According to PBE, Cu2InAlO4 (P-31m) has a cell volume per atom of 12.2 Å³/atom.

At the LDA level, Li2Na2SeTe (P4mm) shows a cell volume per atom of 21.0 Å³/atom.

According to PBE+D3(BJ), zinc-blende GaAs (F-43m) (+3% biaxial strain in the (001) plane) has a cell volume per atom of 23.9 Å³/atom. In experiments on unstrained GaAs (F-43m), the volume is 22.59 Å³/atom (diffraction).

According to SevenNet-0 (machine-learned potential), beta-Mg3As2 (P-3m1) has a cell volume per atom of 21.7 Å³/atom. As measured, Mg3As2 (Pn-3m) has a volume of 22.70 Å³/atom (diffraction).

According to PBE, gallium-II (I-43d) (-0.5% (111) biaxial strain) has a cell volume per atom of 18.9 Å³/atom. In experiments on unstrained Ga (Cmcm), the volume is 18.68 Å³/atom (257 K, diffraction).

At the PBEsol level, HfO6SnZn2 (R3) shows a cell volume per atom of 11.4 Å³/atom.

At the PBEsol level, Cl3I3Rb2W (R3m) shows a cell volume per atom of 34.1 Å³/atom.

According to PET-OMat-S (machine-learned potential), NiPtSi2V2 (R3m) has a cell volume per atom of 15.0 Å³/atom.

At the PBE level, NO2RuSr (P4/mmm) shows a cell volume per atom of 12.5 Å³/atom.

At the PET-OMAD-S (machine-learned potential) level, Ga3AlN4 (P3m1) shows a cell volume per atom of 11.2 Å³/atom.

At the LDA level, BiO6Pb2Ta (P4/mmm) shows a cell volume per atom of 14.6 Å³/atom.

According to PBE, HfSi4Ti2Zr (Pm) (+2.4% (001) biaxial strain) has a cell volume per atom of 16.8 Å³/atom.

According to GFN1-xTB (tight binding), zinc-blende SiGe (F-43m) has a cell volume per atom of 23.1 Å³/atom.

According to PBE, Cr2O6RbY (P4/mmm) (antiferromagnetic order between adjacent (110) planes) has a cell volume per atom of 11.2 Å³/atom.

At the PET-OMat-S (machine-learned potential) level, AsCrLuS (P4/nmm) (remark: doubtful: it relaxed to a cell whose proportions differ from the given one's by over 8%) shows a cell volume per atom of 20.1 Å³/atom.

According to PBEsol, Ge2MgN4Pb (Cm) has a cell volume per atom of 13.8 Å³/atom.

At the PET-OMAD-S (machine-learned potential) level, N3Ta2W (P-6) shows a cell volume per atom of 11.0 Å³/atom.

According to LDA, SnMgO2 (P4mm) has a cell volume per atom of 16.9 Å³/atom.

According to PET-OMAD-S (machine-learned potential), Cd2HfGeO6 (R3) (at 4 GPa) has a cell volume per atom of 11.1 Å³/atom.

At the optB88-vdW level, rock-salt indium(III) nitride (Fm-3m) shows a cell volume per atom of 13.3 Å³/atom. In experiments on InN (P63mc), the volume is 15.39 Å³/atom (diffraction).

At the PET-OMat-S (machine-learned potential) level, Al2InN4Sc (I-42m) shows a cell volume per atom of 12.8 Å³/atom.

According to SevenNet-l3i5 (machine-learned potential), ordered Si0.5Sn0.5 (I-4m2) has a cell volume per atom of 22.0 Å³/atom.

At the SevenNet-l3i5 (machine-learned potential) level, As2Au2Sr (P4/nmm) shows a cell volume per atom of 22.9 Å³/atom.

At the PET-OMat-S (machine-learned potential) level, B3N2P (Imm2) shows a cell volume per atom of 7.7 Å³/atom.